DFT results

- LiCaLaTeO6 (Pc): a hybrid's calculation of manganese's light (HSE06 ΔSCF on r²SCAN+U's structure, scaled to measurement) Eem(Mn²⁺) 2.12 eV